Calculated properties

| Compound | Symmetry | Case | Method | Remark | Result | experimental value |
|---|---|---|---|---|---|---|
| In2AlNSb2 | I-4m2, No. 119 | - | PET-MAD-S 1.6 (machine-learned potential) | - | mean atomic volume 25.5 Å³ per atom | - |
| Bi2Te3 (bismuth telluride) | - | two-dimensional crystal, two layers, parallel, Te over Bi | r²SCAN+D3(BJ) | - | computed E_gap 0.95 eV | - |
| Ga6As4BiSb | P-4m2, No. 115 | 1 + 1 superlattice | PBEsol | - | ΔHf -0.19 eV per atom | - |
| NbMoS4 | P-6m2, No. 187 | - | PBEsol | - | computed E_gap 0.00 eV | - |
| CdZnO2 | P4/mmm | - | SevenNet-l3i5 (machine-learned potential) | - | ΔHf -1.06 eV per atom | - |
| TaNbW2S4Se4 | Pm, No. 6 | 2 + 2 superlattice | r²SCAN+D3(BJ) | - | ΔHf -0.94 eV per atom | - |
| CoRhNi2Cu2 | Pmm2, No. 25 | 1 + 1 superlattice | LDA | - | computed E_gap 0.00 eV | - |
| Pb2HfZrO6 | P4mm | 2 + 2 superlattice | PBE | - | hole conductivity effective mass (directional harmonic mean) 0.568 mₑ | - |
| Hf2MoWN4 | P-6m2, No. 187 | 1 + 1 superlattice | r²SCAN | - | density of states N(E) averaged over approximately EF ± 0.4 eV 0.429 states/eV per atom | - |
| Bi2Se3 (bismuth(III) selenide) | - | two-dimensional crystal, two layers, turned 180°, Se over Se | PBE+D3(BJ) | - | interlayer binding energy of the bilayer 0.215 J/m^2 | - |
| Cd4S2TeSe | P-4m2, No. 115 | 3 + 3 superlattice | PET-MAD-S 1.6 (machine-learned potential) | - | ΔHf -0.73 eV per atom | - |
| MnSSe | P2/m, No. 10 | - | LDA | - | density of states N(E) averaged over approximately EF ± 0.4 eV 0.562 states/eV per atom; spin polarisation in the vicinity of the Fermi level -21.55 %; largest local magnetic moment (spin contribution) 2.608 μ_B | - |
| C15 CaAl2 | Fd-3m, No. 227 | - | PBEsol | - | mean atomic volume 20.9 Å³ per atom | volume 21.49 Å³/atom (diffraction) |
| V3Ni | Pm-3n, No. 223 | - | PBE | doubtful | density of states N(E) averaged over approximately EF ± 0.4 eV 1.242 states/eV per atom | - |
| AlGaPSb | Pm, No. 6 | 2 + 2 superlattice | LDA | - | ΔHf -0.27 eV per atom | - |
| Cs2Sn2IBr4Cl | P4/mmm | 2 + 2 superlattice | PBEsol | - | mean atomic volume 39.2 Å³ per atom | - |
| Cr2Se2Te | - | two-dimensional crystal, two layers, turned 180°, Te over Se | r²SCAN+rVV10 | doubtful | valence band maximum below the vacuum level 5.55 eV | - |
| CrMoN2 | P3m1, No. 156 | 4 + 4 superlattice | LDA | - | ΔHf -0.87 eV per atom | - |
| TiVO4 | Pnc2, No. 30 | - | r²SCAN | - | net magnetic moment μ 0.17 μ_B/atom | - |
| CuAu-ordered InGaSb2 | P-4m2 | 1 + 1 superlattice | AM05 | doubtful | modulus of rigidity (Hill average) 23.13 GPa; Hill-averaged Young's modulus 59.09 GPa; VRH Poisson's ratio 0.277; empirically predicted hardness HV 3.493 GPa; vL (polycrystal) 3.693 km s⁻¹; transverse elastic wave velocity in the polycrystal 2.051 km s⁻¹ | - |
| NbCoPtAl | Pmmm, No. 47 | - | LDA | doubtful: it includes the strain energy of another functional's geometry | ΔHf -0.41 eV per atom | - |
| α-BeCl2 | Ibam | - | HSE06@PBE | - | computed E_gap 7.93 eV | - |
| CaSb2 | Cmcm | - | PBEsol | - | mean atomic volume 27.2 Å³ per atom | - |
| BiAsSe2Te | - | two-dimensional crystal, two layers, parallel, Te over Bi | LDA | doubtful | electron affinity (EA) 5.37 eV | - |
| TaNbS2Se2 | P3m1, No. 156 | 2 + 2 superlattice | PBE+rVV10L | - | computed E_gap 0.00 eV | - |
| Mn2Co2SbAs | P-4m2 | 2 + 2 superlattice | PBE | - | volumetric mass density 7.661 g/cc; mean distance to the closest neighbouring atom 2.439 Å; cell length a 4.026 Å; c lattice constant 11.35 Å; mean nearest-neighbour (NN) distance of antimony for a coordination number of 4 2.520 Å; mean nearest-neighbour (NN) distance of arsenic for a coordination number of 4 2.409 Å | - |
| Ti2InN | P6_3/mmc, No. 194 | - | PET-MAD-S 1.6 (machine-learned potential) | - | mean atomic volume 14.4 Å³ per atom | - |
| Co (cobalt) | Fm-3m, No. 225 | - | r²SCAN | - | density of states N(E) averaged over approximately EF ± 0.4 eV 0.725 states/eV per atom; spin polarisation in the vicinity of the Fermi level -65.44 %; largest local magnetic moment (spin contribution) 1.911 μ_B | Co (cubic close-packed (fcc), nanocrystalline, Fm-3m): ordered moment 1.8 μB (film, 21.6 nm, for Co, 300 K, SQUID magnetometry) |
| Ga2AlInAs2Sb2 | Pm, No. 6 | 3 + 3 superlattice | PBEsol | - | mean atomic volume 26.9 Å³ per atom | - |
| MgZnPI | Pm, No. 6 | 3 + 3 superlattice | PBEsol | - | ΔHf -0.49 eV per atom | - |
| Mn2Cd2AsPI2 | P3m1, No. 156 | 1 + 1 superlattice | LDA | - | density of states N(E) averaged over approximately EF ± 0.4 eV 0.525 states/eV per atom; spin polarisation in the vicinity of the Fermi level -14.07 %; largest local magnetic moment (spin contribution) 3.838 μ_B | - |
| TiW2VC2 | Pm, No. 6 | - | PET-MAD-S 1.6 (machine-learned potential) | - | modulus of rigidity (Hill average) 104.2 GPa; Hill-averaged Young's modulus 276.6 GPa; maximum zone-centre phonon frequency ω_max of the modelled cell 756.5 cm⁻¹; VRH Poisson's ratio 0.327; vL (polycrystal) 6.003 km s⁻¹; transverse elastic wave velocity in the polycrystal 3.042 km s⁻¹ | - |